Simulation summary

Formula; Symmetry; System; Method; Remark; Result; measured
ordered WS0.5Se1.5; P3m1, #156; -0.75% biaxial strain in the (0001) plane; PBE+D3(BJ); -; "lattice parameter a 3.223 Å; c-axis lattice parameter 12.66 Å; theoretical density 9.282 g cm⁻³; mean distance to the closest neighbouring atom 2.490 Å; d_min(S–first shell) 2.414 Å; longest S bond length in the first coordination shell 2.414 Å"; -
GeSi2O6; C222; +2% biaxial strain in the (100) plane; optB88-vdW; -; CBM effective mass 0.54 m0; -
Al5Sb3As2; I-4m2; -; PBEsol; -; hole effective mass (harmonic mean over directions) 0.184 m0; -
ordered CdSe0.25Te0.75; P3m1, #156; -; PET-OMAD-S (machine-learned potential); -; average volume per atom 32.7 Å3/atom; -
InHF2; P4/mmm, #123; -2.4% biaxial strain in the (001) plane; HSE06@PBE; -; computed energy band gap 2.51 eV; -
Zr2SnBaO6; Pmm2, #25; -2.4% biaxial strain in the (010) plane; HSE06@PBE; -; computed energy band gap 4.08 eV; -
TiSi3O8; P3m1, #156; +1.5% biaxial strain in the (10-10) plane; r²SCAN; -; "hole effective mass (harmonic mean over directions) 1.466 m0; strain energy Es 4.840 meV atom⁻¹; mean in-plane stress (negative in compression) 2.942 GPa"; -
GaScCdC2; P-4m2, #115; -; PBEsol; doubtful; DOS within ~0.2 eV of EF 0.057 states/eV per atom; -
Y4P2Te3; P-6m2, #187; -; r²SCAN; -; formation energy from the elements -1.08 eV per atom; -
WSSe; -; nanosheet; r²SCAN+rVV10; doubtful; E_vac − E_VBM 5.71 eV; -
carobbiite (KF); -; +2.4% biaxial strain in the (001) plane, other dimensions held; PBEsol+D3(BJ); without LO-TO splitting; highest-frequency Γ mode without LO–TO splitting 209 1/cm; unstrained KF (Fm-3m): highest zone-centre phonon = 185.8 cm⁻¹
Cu2CdO3; Cm, #8; -; PBE; -; DOS within ~0.4 eV of EF 0.806 states/eV per atom; -
ScSbSe2Te; -; nanosheet; TPSS; doubtful; electron affinity χ 4.10 eV; -
HfGeO4; R-3m, #166; -; MACE-MPA-0 (machine-learned potential); -; average volume per atom 10.1 Å3/atom; HfGeO4 (I41/a): volume = 10.34 Å³/atom (diffraction)
TiCrC2; R-3m; +2% uniaxial strain along [11-20]; PBE; doubtful; "c-axis lattice parameter 14.50 Å; theoretical density 5.533 g cm⁻³; mean distance to the closest neighbouring atom 2.069 Å; d_min(Cr–first shell) 2.050 Å; longest Cr bond length in the first coordination shell 2.076 Å; avg. transverse strain εT -0.457 %"; -
ordered Ga0.6Al0.4P0.8As0.2; Cm, #8; +3% uniaxial strain along [001], other dimensions held; HSE06@PBE; -; computed Eg^dir 2.461 eV; -